DFT results

With HSE06@PBE, we obtain for an ultrathin sheet of bismuth telluride (Bi2Te3) a calculated band gap of 1.37 eV.

With GGA-PBE, we obtain for Ni2Ge3 [P-3m1] a calculated band gap of 0.00 eV.

With RPBE, we obtain for Mg2C2O3S3 [C2] a calculated band gap of 2.42 eV.

With HSE06@PBE, we obtain for sodium lanthanum sulfide (NaLaS2) [R-3m] a calculated band gap of 3.55 eV.

Calculations on GeO8SiSn2 [Cmm2] (+3% biaxial strain in (010), no Poisson relaxation) with HSE03 yield a calculated band gap of 1.97 eV.

With HSE06@PBE, we obtain for O6Sn5Zn [Pmm2] (+2% uniaxial deformation along [010]) a calculated band gap of 0.66 eV.

Calculations on TlCl [Cmcm] with GGA-PBE yield a calculated band gap of 2.63 eV. As measured, TlCl (Pm-3m) has a band gap of 3.2 eV (single crystal, luminescence excitation spectra).

With WC, we obtain for SnSi5 [P21/m] (-2% biaxial strain in the (001) plane) a calculated band gap of 0.00 eV.

Calculations on AuPdSn2 [P-3m1] (+0.75% uniaxial deformation along [0001]) with GGA-PBE yield a calculated band gap of 0.00 eV.

Calculations on Li4Y3GaSe8 [R3m] with HSE06@PBE yield a calculated band gap of 1.46 eV.

Calculations on Ga2InSb3 [P6_3mc] with r²SCAN+D4 yield a calculated band gap of 0.00 eV.

Calculations on Fe5Ni [Cmmm] (+1.5% isotropic strain within the (001) plane) with PW91 yield a calculated band gap of 0.00 eV.

With HSE03, we obtain for AgKTe [P4/nmm] (+0.5% uniaxial deformation along [100]) a calculated band gap of 1.43 eV.

With WC, we obtain for wurtzite magnesium telluride (starting from the wurtzite structure) a calculated band gap of 2.25 eV. Experimentally, MgTe (P63mc) has a band gap of 3.49 eV (β, wurtzite, direct).

Calculations on TiPtSe4 [P-3m1] with rev-vdW-DF2 yield a calculated band gap of 0.00 eV.

Calculations on hcp thulium [P6_3/mmc] (+1.5% isotropic strain within the (0001) plane) with LDA yield a calculated band gap of 0.00 eV. In experiments on unstrained Tm (P63/mmc), the band gap is 0 eV (a metal, no gap).